Ti3Ta3Al2C4 (No. 156), neutral C(i), supercell of 48 atoms; r2SCAN meta-GGA; displacement d_max of the most displaced host atom 0.172 angstrom
low cristobalite (silica), (001) surface, d_slab = 7.0 Å; PBE+D3(BJ) (remark: doubtful: it includes the strain energy of another functional's geometry); surface energy 1.98 J/m^2 [experiment: SiO2 (phase not stated): mean surface energy = 0.307 J/m² (silica)]
(001)-oriented rock-salt aluminum nitride surface, d_slab = 10.1 Å; DFT (PBEsol); ⟨d_NN⟩ 2.017 angstrom; extent of the slab's atomic coordinates along the surface normal 8.200 angstrom; minimum nearest-neighbour distance 2.003 angstrom
AlB2N3 (No. 8); PET-MAD-S 1.6 (machine-learned potential); formation energy -1.07 eV atom⁻¹
(100)-oriented IrPtSi2 surface (No. 31), d_slab = 3.5 Å; DFT (PBEsol); surface energy 1.69 J/m^2
Sn5Si7 (No. 1), neutral Cu(i), 24-site supercell, μ_Sn at the Sn-rich limit; PET-MAD-S 1.6 (machine-learned potential); defect formation enthalpy ΔH_f 1.21 eV
MgZn2S3 (No. 156); DFT (PBEsol); lattice parameter a 3.848 angstrom; c-axis lattice parameter 18.98 angstrom
HfSeTe, P(Se) in a sheet, in-plane strain ε_xx = ε_yy = +2.4%, 12.5% P; DFT (PBE); thickness d from the bottommost to the topmost atom 3.639 angstrom; ⟨d⟩ from the doped site to its 3 NNs 2.538 angstrom; areal strain based on area per atom 0.000 %
WSeTe, neutral Vac(Te) in a sheet, supercell of 36 atoms; HSE06@PBE (remark: doubtful); CBM depth below vacuum 3.88 eV
Zr3Mn8Al (No. 156); DFT (PBEsol); computed band gap E_g 0.00 eV
MnP-type palladium monogermanide (No. 62); SevenNet-0 (machine-learned potential); average volume per atom 16.6 Å³ per atom [experiment: volume = 15.75 Å³/atom (diffraction)]
As3P (No. 166), Bi(P), 1 out of 8; DFT (PBEsol); substitution energy E_sub 0.35 eV
(11-20)-oriented InBP2 surface (No. 160), d_slab = 7.3 Å; PET-OMat-S (machine-learned potential); surface energy 0.14 J/m^2
InGa5N6 (No. 8), Sb(N) (site 1 of 6), 1 out of 18; SevenNet-l3i5 (machine-learned potential); substitution energy E_sub 6.47 eV
(100)-oriented Ruddlesden–Popper KLaTiO4 surface, d_slab = 9.5 Å; HSE06 hybrid DFT; CBM depth below vacuum 1.12 eV
cadmium tin phosphide (No. 160); DFT (PBEsol); electronic DOS in a window of about ±0.2 eV centered on the Fermi energy 0.138 states/eV per atom